Simulation summary

compound, space group, system, measured, theory, remark, result
RhAsTe(100) surface, "Pca2_1, #29", 9.2 Å slab, -, HSEsol, -, calculated smallest direct gap 0.629 eV
SrFe2PAs, "I4mm, #107", "neutral iron vacancy (VFe), 25-atom host supercell, chemical potentials taken from the elemental phases", -, hybrid DFT (HSE06), doubtful: it includes the strain energy of another functional's geometry, energy of formation 0.0 eV
Pd2Au2Al(110) surface, "I4/mmm, #139", 8.2 Å slab, -, HISS, -, calculated electronic band gap 0.0 eV
MgLa2Ni4Sb3, P-4m2, "neutral Mg-on-Sb antisite (5-fold site), 30-atom cell", -, hybrid DFT (HSE06), -, density of states within about 0.4 eV of the Fermi energy 0.416 states/eV per atom
ScTiPd3Au4, Cm, -, -, mBEEF, doubtful: it includes the strain energy of another functional's geometry, mixing enthalpy with respect to C2/m Sc2Pd3Au4 and C2/m Ti2Pd3Au4 3.722 meV atom⁻¹
Ba3Al2Ge2(100) surface, "Immm, #71", 4.3 Å slab, -, DFT (r2SCAN), -, workfunction 2.4 eV
In7N2PAs4, "Imm2, #44", "neutral indium vacancy (VIn) (site 5 of 7), 28-atom host supercell, chemical potentials taken from the elemental phases", -, DFT (PBEsol), -, energy of formation 3.2 eV
Ag3Cu4(010) surface, "Cm, #8", 5.5 Å slab, -, DFT (PBEsol), -, density of states within about 0.2 eV of the Fermi energy 0.400 states/eV per atom
LiHFeAsO5, "P-1, #2", "substitutional bromine impurity at the oxygen site (BrO) (site 4 of 5), on 1 of 20 sublattice sites", -, DFT (r2SCAN), not the ground state, calculated largest Eg near the Fermi energy 1.160 eV; calculated electronic gap between occupied and empty levels 0.000 eV
Ta2TiC2Si, I4mm, "neutral Ti vacancy, 30-atom cell", -, SCAN+rVV10, -, density of states within about 0.4 eV of the Fermi energy 0.408 states/eV per atom
wolframite-type scandium tantalate, "P2/c, #13", -, -, hybrid DFT (HSE06), -, E_f -3.4 eV/atom
Nb2S, "C2/m, #12", -, -, optB88-vdW, -, density of states within about 0.4 eV of the Fermi energy 0.594 states/eV per atom
CoAuSn2, P-3m1, "Cu substituting for Au, 11.1% Cu", -, DFT (r2SCAN), -, length of lattice vector a 4.082 Å; lattice constant c 5.298 Å; average bond length at the dopant site (8 nearest neighbors) 2.724 Å; change in average atomic volume -0.825 %
Ti3VAl2C2, "P-3m1, #164", "substitutional phosphorus impurity at the carbon site (P_C) (site 3 of 3), 25% P doping", -, DFT (PBEsol), -, density of states within about 0.4 eV of the Fermi energy 0.508 states/eV per atom
V2IrC(11-20) surface, "P6_3/mmc, #194", 5.6 Å slab, -, vdW-DF-C09, -, calculated electronic band gap 0.0 eV
InGa3N2As2, "Pm, #6", "neutral arsenic self-interstitial (As_i), periodic cell with 32 atoms", -, HISS, -, density of states within about 0.4 eV of the Fermi energy 0.115 states/eV per atom
ZrSnS3Se, "C2/m, #12", "substitutional lead impurity at the tin site (PbSn) (next to 4 S and 2 Se), on 1 of 4 sublattice sites", -, vdW-DF-cx, doubtful: it includes the strain energy of another functional's geometry, substitutional energy 1.1 eV
Rb2KTlI4, P2/m, "neutral K-on-Rb antisite (site 1 of 2), 32-atom cell, from the pure elements", -, SOGGA, doubtful: it includes the strain energy of another functional's geometry, energy of formation 0.1 eV
TaSe2, Cmce, "sheet, 1 layer", -, DFT (LDA), -, density of states within about 0.2 eV of the Fermi energy 0.855 states/eV per atom
PtPd(11-20) surface, "P-6m2, #187", 9.5 Å slab, -, HSE12, doubtful: it includes the strain energy of another functional's geometry, surface formation energy 1.7 J m-2
Ta7V6(10-11) surface, "R-3m, #166", 4.3 Å slab, -, HSE12, -, workfunction 4.0 eV
CsRbAg6Te4, "C2/m, #12", -, -, HISS+SOC, -, calculated electronic band gap 2.6 eV
Ga2Al3N5, "R3m, #160", "neutral nitrogen self-interstitial (N_i), periodic cell with 40 atoms", "Ga2Al3N5 (alloy, P63mc): band gap 5.0 eV (film, 10 K, band-edge photoluminescence peak)", DFT (PBEsol), -, calculated largest Eg near the Fermi energy 0.671 eV; calculated electronic gap between occupied and empty levels 0.671 eV
Ag6InAl, "P4/mmm, #123", "substitutional platinum impurity at the silver site (PtAg) (next to 8 Ag, 2 Al and 2 In), on 1 of 24 sublattice sites", -, HISS, -, density of states within about 0.4 eV of the Fermi energy 0.266 states/eV per atom